## cubic Zn4OTe3 in P-43m, No. 215, +1.5% equibiaxial strain in (001)
HSE06 hybrid DFT results
volume per atom: 24 Å³/atom

## NiAs-type ScTe in P63/mmc, No. 194, +2% equibiaxial strain in (11-20)
DFT (PBEsol) results
volume per atom: 25 Å³/atom

## tetragonal GaRhPdTi in I-4m2, No. 119
SOGGA results
volume per atom: 14 Å³/atom

## tetragonal AlGa2Mo in I4/mmm, No. 139
DFT (PBEsol) results
volume per atom: 15 Å³/atom

## tetragonal Ga6NbTi in P4/mmm, No. 123
WC results
volume per atom: 16 Å³/atom

## B11 TiAu in P4/nmm
r2SCAN+SOC results
volume per atom: 17 Å³/atom
expt.: TiAu (Pm-3m): volume 17.23 Å³/atom (diffraction)

## Ba4SbAs in Cmcm
HSE06 hybrid DFT results
volume per atom: 41 Å³/atom

## NaAgO2 in C2/c
r2SCAN meta-GGA results
volume per atom: 15 Å³/atom